Within WC, MnFeNi6 [P4/mmm] (-0.8% biaxial strain in the (001) plane) is found to have a calculated band gap Eg of 0.00 eV.
NbP (niobium monophosphide) [I4₁md] (at a pressure of 6 GPa) was studied in DFT (PBE) (remark: without LO-TO splitting), where its maximum zone-center phonon frequency (no LO-TO splitting) equals 397 cm-1. When NbP (non-centrosymmetric body-centred tetragonal (NbAs type), I41md) at ambient pressure is measured, the highest zone-centre phonon is 389.2 cm⁻¹ (single crystal, 300 K, polarized micro-Raman).
Within SCAN, the lead arsenide Pb₅As [R32] (using the Pb₅Sb cell parameters) is found to have an electronic DOS in a window of about ±0.2 eV centered on the Fermi energy of 0.530 states/eV per atom.
Within PBE+U, NiTl₂AsO₄ [P2₁] is found to have an a of 6.317 Å, a lattice constant b of 5.330 Å, a unit cell dimension c of 9.098 Å and a lattice angle β of the conventional cell of 101.6 deg.
In4Te2SeS [Cm] (-2.25% biaxial strain in the (100) plane) was studied in HSE06@PBE, where its calculated lowest direct band-gap energy E_dir equals 1.050 eV.
Within PBE+D3(BJ), ZnMgSSe [P3m1] is found to have a calculated band gap Eg of 2.17 eV.
Within rigid-ion Morse (force field), the calcium zirconium titanium oxide Ca₂ZrTiO₆ [P4mm] (remark: doubtful: it relaxed to a cell whose proportions differ from the given one's by over 8%) is found to have a G_Hill of 101.4 GPa, a polycrystalline Young's modulus (Hill) of 256.2 GPa, an elastic tensor component C11 of 372.3 GPa, an elastic tensor component C12 of 80.08 GPa, an elastic tensor component C13 of 87.52 GPa and an elastic tensor component C33 of 370.4 GPa.
the indium aluminum phosphide In₃AlP₄ [R3m] (-1% biaxial strain parallel to (0001)) was studied in DFT (PBEsol) (remark: doubtful), where its average high-frequency dielectric constant equals 10.33 and its long-wavelength refractive index n∞ averaged over polarisation directions equals 3.214.